Computed values

rhombohedral AlGaNP (No. 160) by DFT-LDA => average DOS within approximately ±0.2 eV of the Fermi level 0.153 states/eV per atom, Fermi velocity averaged over the Fermi surface 5.259 10⁵ m/s
MnP-type NiSi (No. 62), Ti_Ni defect, 1 out of 16 by DFT (PBE) => average DOS within approximately ±0.4 eV of the Fermi level 0.385 states/eV per atom
tetragonal Ni₂B (No. 140) by DFT (PBEsol) => lattice parameter along the a axis 4.921 angstrom, c 4.210 angstrom [experiment: a = 4.977, c = 4.235 Å (powder XRD)]
rhombohedral ordered Mg₀.₃₇₅Cd₀.₆₂₅Se₀.₂₅Te₀.₇₅ (No. 160) by DFT (PBE) => theoretical widest gap in the density of states around EF 0.734 eV, theoretical energy gap between occupied and unoccupied states 0.734 eV
rhombohedral ordered LiTa₀.₅Nb₀.₅O₃ (No. 146), Ti_Nb defect, 1 out of 4 by DFT (PBEsol) => total magnetic moment per cell 0.996 μ_B, maximum local spin moment 0.086 μ_B
PbSnTe2 (P4/mmm), (110) surface, 9.6 Å film by hybrid DFT (HSE06) => E_vac − E_CBM 3.68 eV
Nb2W3 (C2/m), (110) surface, 12.8 Å film by DFT (PBEsol) => average DOS within approximately ±0.2 eV of the Fermi level 0.666 states/eV per atom
trigonal MgCd₂S₃ (No. 156), neutral Vac_Mg defect, calculated in a cell of 24 atoms by PBEsol+D3(BJ) (remark: doubtful: the moment doesn't fit the electron count, so bands are partly filled on this k-mesh) => total magnetic moment per cell 1.452 μ_B, maximum local spin moment 0.237 μ_B
rhombohedral ordered YSc₀.₅Al₀.₅N₂ (No. 160), neutral Vac_Sc defect (site 2 of 2), calculated in a cell of 48 atoms by DFT (PBE) => mean outward relaxation of the nearest neighbours around the defect 0.181 angstrom, largest atomic shift in the host crystal 0.217 angstrom
trigonal BaLiP (No. 157) by r²SCAN+rVV10 => theoretical widest gap in the density of states around EF 1.118 eV, theoretical energy gap between occupied and unoccupied states 1.118 eV
(110)-oriented bcc Fe surface (No. 229), slab thickness = 3.9 Å by DFT (PBEsol) => magnetic moment 2.58 Bohr magnetons per atom
monoclinic ordered Ga₂SeS₀.₅Te₁.₅ (No. 8) by PBE+D3(BJ) => ΔHf -0.29 eV per atom